Simulation summary

Ca5B3O9F (Cm), shear strain of +2.25% between the [100] and [010] directions
functional: DFT-r2SCAN
calculated Eg (direct): 4.864 eV

strontium hafnate (Cmcm), +1% uniaxial deformation along [100]
functional: DFT-HSE06
calculated Eg (direct): 4.947 eV
E_strain: 0.454 meV per atom
σ (uniaxial, tension positive): 0.824 GPa
measured: SrHfO3 (Pnma): band gap = 6.1 eV (film, spectroscopic ellipsometry)

Pb4Cu4TeSSe4 (P-1), +2.4% biaxial strain parallel to (100)
functional: DFT-HSE06
calculated Eg (direct): 0.853 eV

LuSeH (P-6m2)
functional: HSEsol
calculated Eg (direct): 2.606 eV
median optical transition energy: 6.076 eV

C15H10O2 (P-1)
functional: HSE06+D3
calculated Eg (direct): 2.571 eV

Pb3SnS2Se2 (Pmm2)
functional: DFT-HSE06
calculated Eg (direct): 0.378 eV

Cu3AuS2 (R32), +4.5% strain along [0001], no Poisson relaxation
functional: DFT-HSE06
calculated Eg (direct): 1.978 eV

C8H24In2N2 (P21/c)
functional: DFT (LDA)
calculated Eg (direct): 4.184 eV